Computed values

According to PBE, AlCu2Mo (110) (P4/mmm) (7.9 Å thick film) has a theoretical band gap of 0.00 eV. At the PET-MAD-S 1.6 (machine-learned potential) level, Pb5S4Se (C2/m) shows a lowest optical-branch frequency at the BZ center (negative for an imaginary mode) of 38.10 cm-1. According to PBEsol, neutral antisite Si on the Ge sublattice (site 5 of 5) in SiGe5N8 (Pm) (vs. pure elements, 28 atoms/cell) has an E_f of -2.32 eV. According to PBEsol, the (010) surface of HfTiN2 (Pmmn) (6.6 Å film) has a surface energy σ of 1.55 J/m². At the PBEsol level, β-MoB shows a lattice parameter a of 3.134 Å, a b of 8.465 Å and a length of lattice vector c of 3.071 Å. Measurements on it find a = 3.142, b = 8.496, c = 3.072 Å (on the paper's own axes). According to r2SCAN, MgZnSiO4 (Imma) has a lattice parameter a of 5.617 Å, a b of 5.757 Å and a length of lattice vector c of 8.475 Å. At the PBE+SOC level, Cs2BrI (110) (P4/mmm) (6.2 Å thick film) shows a theoretical minimum vertical band gap of 3.451 eV. At the PBEsol level, a neutral Se vacancy defect (site 2 of 4) in Nb3TaSe8 (P2/m) (24-atom supercell) shows an electronic density of states near the Fermi level (within about 0.4 eV) of 0.645 states/eV per atom.